At the optB88-vdW level, AlN (P63/mmc) shows a V/N of 15.2 Å3/atom. As measured, AlN (P63mc) has a volume of 10.43 Å³/atom (diffraction).
According to PBEsol, ZrNbN2 (P4/mmm) has a V/N of 11.1 Å3/atom.
According to PBE, hafnium nitride (P63/mmc) (starting model isostructural with NiAs) has a V/N of 12.1 Å3/atom. Measurements on HfN (Fm-3m) find a volume of 11.53 Å³/atom (diffraction).
At the revTPSS level, alpha′-Ag3In (Pm-3m) (biaxial ε∥ = +0.5%, (110) plane) shows a V/N of 17.8 Å3/atom. As measured, unstrained Ag3In (Pm-3m) has a volume of 17.79 Å³/atom (diffraction).
According to MACE-MPA-0 (machine-learned potential), Al2NbSbO8 (Cm) has a V/N of 12.2 Å3/atom.
At the PET-MAD-S 1.6+D3(BJ) (machine-learned potential) level, cubic cesium lead iodide (external pressure of 1 GPa) shows a V/N of 47.4 Å3/atom. Measurements on CsPbI3 (Pnma) at ambient pressure find a volume of 47.46 Å³/atom (295 K, diffraction).
At the PBE level, B3As3N8 (Pm) shows a V/N of 10.0 Å3/atom.
At the GFN1-xTB (tight binding) level, Co2NiSi6 (Immm) (external pressure of 20 GPa) shows a V/N of 12.5 Å3/atom.
At the AM05 level, YF3 (P-3m1) (at 12 GPa) shows a V/N of 13.0 Å3/atom. When YF3 (Pnma) at ambient pressure is measured, the volume is 11.95 Å³/atom (diffraction).
According to r²SCAN, neodymium cuprate (I4/mmm) (biaxial ε∥ = -0.75%, (001) plane) has a V/N of 13.0 Å3/atom. As measured, unstrained Nd2CuO4 (I4/mmm) has a volume of 13.45 Å³/atom (20 K, diffraction).
At the optB88-vdW level, Zr2TiS3Se3 (P3m1) shows a V/N of 23.1 Å3/atom.
At the PET-OMAD-S (machine-learned potential) level, Mo2Si5C7 (R3m) shows a V/N of 11.0 Å3/atom.
At the PET-MAD-S 1.6 (machine-learned potential) level, CdZn4S5 (I-4m2) (biaxial ε∥ = +2%, (110) plane) shows a V/N of 20.9 Å3/atom.
At the PBE level, Sc2LaAlO6 (R3) shows a V/N of 12.2 Å3/atom.
According to PBE, PbHgZn2Te4 (Cm) has a V/N of 34.0 Å3/atom.
According to PBEsol, L12 NbRu3 (external pressure of 10 GPa) has a V/N of 13.8 Å3/atom.
According to LDA, BaPbZr2O6 (Amm2) has a V/N of 14.2 Å3/atom.
At the PBE level, HfSnTe4 (P4/mmm) (external pressure of 1 GPa) shows a V/N of 31.3 Å3/atom.
At the PBEsol level, GaAlSe3 (Cm) shows a V/N of 22.0 Å3/atom.
According to rigid-ion Morse (force field), Mg2TiGeO6 (R3) (biaxial ε∥ = -1.6%, (0001) plane) has a V/N of 10.0 Å3/atom.
At the r²SCAN level, ScNbCS (R3m) shows a V/N of 14.4 Å3/atom.
According to MACE-MPA-0 (machine-learned potential), indium germanate (Fd-3m) (biaxial ε∥ = +1%, (110) plane) has a V/N of 11.0 Å3/atom. When unstrained In2Ge2O7 (C2/m) is measured, the volume is 12.73 Å³/atom (300 K, diffraction).
At the PET-MAD-S 1.6+D3(BJ) (machine-learned potential) level, titanium orthosilicate (Cmmm) (biaxial ε∥ = +0.75%, (001) plane) shows a V/N of 9.1 Å3/atom.
At the SCAN level, TiNbCN (P4/mmm) shows a V/N of 10.4 Å3/atom.